Calculated properties

compound	symmetry	system	functional	remark	result	experiment
PbBr2	#164	-	HSE06	-	calculated E_g 3.25 eV	PbBr2 (Pnma): band gap 4.1 eV (8 K, two-photon excitation spectroscopy)
Tl2Cr3O12	#14	-	r2SCAN+U	-	volume 16.2 Å^3/atom	Tl2Cr3O12 (Pbcn): volume 14.35 Å³/atom (293 K, diffraction)
Ni24Ru3OsZn4	Cmmm	-	r²SCAN	the magnetic order is undecided	net magnetization 0.24 μB/atom	-
Tl3TaSe4	#217	(110)-oriented surface	r2SCAN+rVV10	-	IP 5.41 eV	-